Calculated properties

- AlNbRu2 (#225), -0.8% axial strain in the [001] direction: LDA volume per atom 14 Å3/atom; vs measured: unstrained AlNbRu2 (Fm-3m): volume 14.43 Å³/atom (diffraction)
- AgLa2Pt4Zn3 (#21): r2SCAN volume per atom 20 Å3/atom
- AgAu2Zn (#123): MACE-MPA-0 (machine-learned potential) volume per atom 17 Å3/atom
- NTa (#189), under 8 GPa pressure: optB86b-vdW volume per atom 11 Å3/atom; vs measured: NTa (P-62m) at ambient pressure: volume 11.34 Å³/atom (diffraction)
- rocksalt SY (#225): PBEsol volume per atom 20 Å3/atom; vs measured: volume 20.65 Å³/atom (diffraction)
- Mg3O4Sr (#65): vdW-DF-cx volume per atom 12 Å3/atom
- Ga5N3PAs (Imm2): PET-OMAD-S (machine-learned potential) volume per atom 15 Å3/atom
- Ge3S2Se3Sn2 (#160): HSEsol volume per atom 23 Å3/atom